DFT results

[HSE12s] tetragonal YZrSb (yttrium zirconium antimonide) (I4/mmm, #139): calculated band gap = 0.0 eV
[r2SCAN] trigonal BaNiZnF₆ (barium nickel zinc fluoride) (P312, #149): calculated band gap = 3.6 eV
[DD-r2SCANH] monoclinic NaGaSTe (Cc, #9): calculated band gap = 3.6 eV
[rMS-RPBEl] cubic Sr₃ZnO (strontium zinc oxide) (Pm3̄m, #221): calculated band gap = 0.0 eV
[r2SCAN+D3(BJ)] columbite magnesium metaniobate: calculated band gap = 4.1 eV [lab value: optical gap 4.2 eV (single crystal, 15 K, optical absorption edge)]
[r2SCANh] zinc-blende BP (F-43m), +1.5% shear strain between [110] and [001]: calculated band gap = 1.9 eV [lab value: unstrained BP (zinc blende, F-43m): band gap 2.0 eV]
[HSE06+D3(BJ)] Pt2S2SeTe (P1): calculated band gap = 0.0 eV
[rVV10] PbAs2Te4 (R-3m): calculated band gap = 0.2 eV